Crystal	Space group	measured	Theory	Remark	Result
BaCu2Se2	Pnma	-	r²SCAN	without LO-TO splitting	maximum zone-center phonon frequency (no LO-TO splitting) 196 cm⁻¹
PtCdIn	R-3m	-	r²SCAN	-	E_form -0.47 eV atom⁻¹
NaBaAlF6	F-43m	NaBaAlF6 (Pna21): volume 13.93 Å³/atom (diffraction)	r²SCAN	-	cell volume per atom 14.5 Å^3/atom
Ni3P	R3	Ni3P (I-4): volume 10.98 Å³/atom (diffraction)	GGA-PBEsol	-	cell volume per atom 10.6 Å^3/atom
ZrS2	P-3m1	density 3.82 g/cm³ (hexagonal, theoretical density)	HSE06+D3	-	calculated minimum vertical gap between the valence and conduction bands 2.21 eV; theoretical density 4.02 g/cm^3; decomposition energy (negative if stable) -47 meV per atom
ScI2Cl	C2/m	-	r2SCAN+rVV10	-	theoretical density 3.91 g/cm^3; decomposition energy (negative if stable) 21 meV per atom; atomisation energy per atom 3.88 eV atom⁻¹
TbAgS2	P-421m	-	r²SCAN	-	E_form -1.57 eV atom⁻¹
LaPSeS3	I41cd	-	r2SCAN+rVV10	-	maximum n⁷p²/(ρv) for Brillouin scattering 1378 10⁻⁹ m² s/kg; pressure dependence of the mean index of refraction d⟨n⟩/dP 28.96 10⁻³ per GPa; highest photoelastic stress coefficient 20.6 per TPa; maximum M_2 (longitudinal acoustic mode) 49.18 10⁻¹⁵ s³/kg
ordered Zr0.5Ti0.5Te2	P2/m	-	r2SCAN+D4	-	cell volume per atom 29.6 Å^3/atom
Zr5TlSb2	I4/mcm	-	r2SCAN+rVV10	-	total magnetic moment per atom 0.00 Bohr magnetons per atom
SrMg2Ag2	I4/mmm	-	r²SCAN	-	cell volume per atom 24.9 Å^3/atom
Ba2SrSbN	Cmcm	-	r2SCAN+rVV10	-	cell volume per atom 31.2 Å^3/atom